- LaPaOF$_{5}$ (space group Amm2): r2SCAN magnetic moment 0.1 μB/atom
- Mn$_{3}$C (manganese carbide) (space group I-42m): r2SCAN mass per unit volume 7.38 g/cm3, ΔE vs. competing phases 194 meV/atom, cohesive energy 4.21 eV/atom, D(E$_{F}$) 0.40 per eV per atom [lab value: Mn3C (Pnma): density 7.53 g/cm³ (X-ray)]
- Nb5Al4C5N4 (space group R3m): r2SCAN mass per unit volume 5.77 g/cm3, ΔE vs. competing phases 98 meV/atom, cohesive energy 6.75 eV/atom, D(E$_{F}$) 0.26 per eV per atom
- Eu$_{3}$HF$_{5}$ (space group Imm2): r2SCAN max. atomic moment 6.75 Bohr magnetons, saturation magnetic polarisation J$_{s}$ 1.69 T, energy of the lowest non-ferromagnetic order relative to the ferromagnetic state 1 meV per magnetic atom
- Fr$_{2}$CsTe$_{2}$ (francium cesium telluride) (space group R-3m): r2SCAN+rVV10 formation energy from the elements -1.1 eV/atom
- Na$_{2}$Ca$_{2}$ThO$_{5}$ (sodium calcium thorium oxide) (space group C2/m): HSE06 calculated smallest valence-to-conduction band separation at the same k-point 5.34 eV
- Rb$_{2}$LiInF$_{6}$ (rubidium lithium indium fluoride) (space group Fm-3m): HSE06 formation energy from the elements -2.9 eV/atom
- NbPS (space group Immm): the learned potential PET-MAD, at its own relaxed structure and not DFT's volume V after geometry optimisation with a machine-learned force field 16.29 Å3/atom, formation energy from a machine learning potential at its own optimized geometries -0.953 eV/atom, ML-potential decomposition energy (negative if stable, all structures relaxed with the same potential) 44 meV/atom [lab value: volume 16.08 Å³/atom (diffraction)]
- LiFeCrF$_{6}$ (lithium iron chromium fluoride) (space group P4$_{2}$nm): r2SCAN+U mass per unit volume 3.80 g/cm3, ΔE vs. competing phases -13 meV/atom
- CsNaBe2F6 (space group I4/mmm): r2SCAN mass per unit volume 3.06 g/cm3, cohesive energy 4.80 eV/atom
- Mn4Co3Al (space group Amm2): r2SCAN formation energy from the elements -0.2 eV/atom
- GdNiRhSi$_{2}$ (gadolinium nickel rhodium silicide) (space group I-4m2): r2SCAN+rVV10 mass per unit volume 7.95 g/cm3, ΔE vs. competing phases 42 meV/atom, cohesive energy 5.90 eV/atom, D(E$_{F}$) 0.51 per eV per atom
- Rb$_{2}$PtC$_{2}$ (rubidium platinum carbide) (space group P-3m1): r2SCAN magnetic moment 0.0 μB/atom
- Pb$_{2}$HfO$_{4}$ (lead hafnium oxide) (space group I4/mmm): HSE06 magnetic moment 0.0 μB/atom
- LaBiOS2 (space group P4/nmm): r2SCANh formation energy from the elements -2.0 eV/atom
- TlCuHgSe$_{2}$ (thallium copper mercury selenide) (space group I-4m2): r2SCAN+rVV10 mass per unit volume 8.78 g/cm3, cohesive energy 2.72 eV/atom
- FrCaI$_{3}$ (francium calcium iodide) (space group Pnma): HSE06 calculated smallest valence-to-conduction band separation at the same k-point 4.94 eV
- K$_{2}$LiMnP$_{2}$ (potassium lithium manganese phosphide) (space group P-4m2): PBE formation energy from the elements -0.4 eV/atom
- K$_{2}$BiScTe$_{4}$ (potassium bismuth scandium telluride) (space group R-3m): DD-r2SCANH with spin-orbit coupling excess of the smallest direct bandgap over the fundamental bandgap at the DD-r2SCANH level 0.00 eV
- Na2LaAuO3 (space group P4/mmm): r2SCAN V/N 16 Å3/atom
- CsBiO$_{3}$ (cesium bismuth oxide) (space group P-31c): r2SCAN formation energy from the elements -1.2 eV/atom
- Ti$_{2}$B$_{2}$C (space group R-3m), compare: mixture: PBEsol against the same mixture ΔE vs. competing-phase mixture (PBEsol) 1 meV/atom
- ScNbGe (scandium niobium germanide) (space group P4/nmm): r2SCAN mass per unit volume 6.12 g/cm3, ΔE vs. competing phases -28 meV/atom, cohesive energy 5.50 eV/atom, D(E$_{F}$) 0.45 per eV per atom
- Cs$_{2}$BiF$_{5}$ (cesium bismuth fluoride) (space group I4mm): r2SCAN mass per unit volume 4.87 g/cm3, ΔE vs. competing phases 76 meV/atom, cohesive energy 3.75 eV/atom
- Ca$_{2}$MgCd$_{3}$ intermetallic (space group P6$_{3}$/mmc): r2SCAN V/N 25 Å3/atom
- Tl$_{2}$HgF$_{6}$ (thallium mercury fluoride) (space group P4/nmm): r2SCAN formation energy from the elements -1.8 eV/atom
- MgOsN$_{2}$ (magnesium osmium nitride) (space group I-42d), no spin: r2SCAN calculated E$_{gap}$ 0.0 eV
- Li2PdO2 (space group Immm): PBE magnetic moment 0.0 μB/atom
- AgPtF$_{6}$ (silver platinum fluoride) (space group P-1): r2SCAN+rVV10 calculated E$_{gap}$ 0.2 eV
- SrLu2O4 (space group Cmcm): r2SCAN V/N 14 Å3/atom
- 4H-BaCrO$_{3}$ (space group P6$_{3}$/mmc): PBEsol+DMFT at 600 K, paramagnetic DMFT mass enhancement 3.6, DMFT Sommerfeld coefficient per mole of formula units 29.3 mJ/(mol K²), maximum DMFT instantaneous local moment √⟨m_z²⟩ 2.31 Bohr magnetons, largest screened local moment along one axis from paramagnetic DMFT 1.7 Bohr magnetons, gap in the paramagnetic DMFT spectral function 0.0 eV
- Ra2LaBiO6 (space group C2/m): HSE06 calculated E$_{gap}$ 3.5 eV